Compound, Symmetry, System, Method, Remark, Result, experiment
InAl2P2As, P3m1, -, r²SCAN, -, density 3.688 g cm⁻³; average nearest-neighbor distance ⟨dNN⟩ 2.402 Å; a-axis lattice constant 4.018 Å; c lattice constant 9.842 Å; mean In-site bond distance (CN = 4) 2.537 Å, -
Zn2HfSiO6, "R3, no. 146", -, r²SCAN, -, E_f -2.57 eV per atom, -
CuGe2Bi3, "Imm2, no. 44", -, GGA-PBEsol, -, θD from the mean sound velocity 147.6 K, -
TiBiSe2, P-6m2, -, DFT-LDA, without LO-TO splitting, ω_max(Γ) 353 cm^-1, -
WNi3, "Pm-3n, no. 223", -, PET-OMat-S (machine-learned potential), -, Voigt–Reuss–Hill shear modulus 39.47 GPa; Hill-averaged Young's modulus 112.3 GPa; elastic modulus C11 459.9 GPa; elastic modulus C12 133.0 GPa; elastic modulus C44 6.10 GPa; ν (Hill average) 0.423, -
In2Al2PAs3, P3m1, +1.2% biaxial strain in the (10-10) plane, r²SCAN, -, mean atomic volume 25.3 Å3/atom, -
B2Al4P5As, "P3m1, no. 156", "+1.5% biaxial strain in the (0001) plane, other dimensions held", HSE, without LO-TO splitting, ω_max(Γ) 722 cm^-1, -
LuGe2NbO8, "I-4, no. 82", -, PET-MAD-S 1.6+D3(BJ) (machine-learned potential), -, elastic modulus C44 66.25 GPa; ν (Hill average) 0.316; longitudinal wave velocity of the polycrystalline aggregate 6.679 km s⁻¹; S-wave velocity of the polycrystalline material 3.462 km s⁻¹; θD from the mean sound velocity 530.2 K, -
Sc2InAlN4, "R3m, no. 160", +2.25% biaxial strain in the (0001) plane, GGA-PBEsol, -, E_strain 15.65 meV atom⁻¹; mean biaxial stress (tension positive) 10.19 GPa, -
Sr2OS, R-3m, -, HSE, -, calculated bandgap energy 3.47 eV, -
CsSbCl6, "R-3, no. 148", "+2.4% biaxial strain in the (0001) plane, other dimensions held", GGA-PBEsol, -, lowest ω_opt(Γ) (< 0 if imaginary) 26.31 cm^-1; average electronic part of the relative permittivity 2.988; static refractive index n(0) averaged over directions 1.729; birefringence Δn (ne − no) 0.048, -
wurtzite ZnSe, "P6_3mc, no. 186", -1% biaxial strain in the (11-20) plane, DFT-LDA, -, E_strain 1.522 meV atom⁻¹; mean biaxial stress (tension positive) -1.095 GPa, -
AlTaO4, "C2/m, no. 12", on the lattice of GaTaO4, r²SCAN, -, static k value 12.2, -
Ni2GaAl, "P4/mmm, no. 123", -, DFT-LDA, -, mean atomic volume 11.5 Å3/atom, -
In4P2AsSb, "I-42m, no. 121", -, GGA-PBEsol, -, Voigt–Reuss–Hill shear modulus 26.69 GPa; Hill-averaged Young's modulus 69.17 GPa; elastic modulus C11 80.11 GPa; elastic modulus C12 44.70 GPa; elastic modulus C13 44.53 GPa; elastic modulus C33 79.96 GPa, -
HfTaSnSe6, "P3m1, no. 156", -, rVV10, -, elastic modulus C33 43.62 GPa; elastic modulus C44 10.30 GPa; ν (Hill average) 0.257, -
Hf3Zn2In, "P4/mmm, no. 123", -0.5% uniaxial strain along [001], HSE, -, DOS near EF (about ±0.2 eV) 0.639 states/eV per atom; E_strain 0.207 meV atom⁻¹; uniaxial stress (tension positive) -0.434 GPa, -
double perovskite Ba2YSbO6, Fm-3m, -, r²SCAN, -, a-axis lattice constant 8.434 Å; density 6.436 g cm⁻³; average nearest-neighbor distance ⟨dNN⟩ 2.213 Å, a = 8.403 Å
Zr3C2, "P-3m1, no. 164", -, PET-MAD-S 1.6 (machine-learned potential), without LO-TO splitting, ω_max(Γ) 573 cm^-1, -
BaLuPd2P2, "P-3m1, no. 164", -, r²SCAN, -, e-ph resistivity at 300 K (I ∥ ab) 14.43 micro-ohm cm; c-axis electron-phonon resistivity at 300 K 1190 micro-ohm cm; electron-phonon coupling parameter 0.285; electron MFP at 300 K 12.35 nm, -
Ba2SrMn2O8, R-3m, -, LDA+U, -, net magnetic moment μ 0.31 Bohr magnetons per atom, -
CaCuP, P63/mmc, -, DFT-LDA, -, DOS near EF (about ±0.2 eV) 0.166 states/eV per atom, -
CdSc4C2S, "P-6m2, no. 187", on the lattice of MgSc4C2S, GGA-PBEsol, -, average nearest-neighbor distance ⟨dNN⟩ 2.460 Å; mean Cd-site bond distance (CN = 12) 3.386 Å, -
BaCdMgTe3, "Cmcm, no. 63", -, r²SCAN, -, E_f -1.15 eV per atom, -